Simulation summary

compound & space group & system & method & work function [eV] & observed \\
\hline
trigonal Te & P3221 & (10-11) surface, 5.3 Å film & LDA & 4.8 & Te (P3121): work function 4.8 eV (approximate value) \\
PdPb2 & I4/mcm, tetragonal & (101)-oriented surface, 9.1 Å slab & GGA-PBE & 3.9 & - \\
Al & - & (0001) slab, ca. 7 Å thick, outermost aluminum exchanged for silver & GGA-PBEsol & 4.8 & - \\
Ti2AgCu & P4mm & (110) surface, 6.7 Å film & GGA-PBE & 4.2 & - \\
ReCoP & Pnma, orthorhombic & (010)-oriented surface, 7.6 Å slab & WC & 5.2 & - \\
CdPb & R-3m, rhombohedral & (11-20)-oriented surface, 8.5 Å slab & LDA & 4.1 & - \\
LaB6 & Pm-3m, cubic & (111)-oriented surface, 9.5 Å slab & PW91 & 4.1 & work function 2.8 eV (single crystal, (111) face, 300 K, field-emission retarding potential) \\
TiNbSi2 & Immm, orthorhombic & (100)-oriented surface, 3.6 Å slab & GGA-PBE & 3.6 & - \\
CoNi2 & - & (0001) slab, approx. thickness: 12 Å, orientation: {111} (parent cubic basis), substitution: Ru for outermost Ni & GGA-PBEsol & 5.3 & - \\
Al4P2S3 & P-6m2, hexagonal & (11-20)-oriented surface, 7.5 Å slab & GGA-PBE & 5.5 & - \\
K3P & P63/mmc & (10-10) surface, 9.9 Å film & GGA-PBE & 2.0 & - \\
Ti3O2 & R-3c & (10-11) surface, 8.4 Å film & GGA-PBEsol & 2.9 & - \\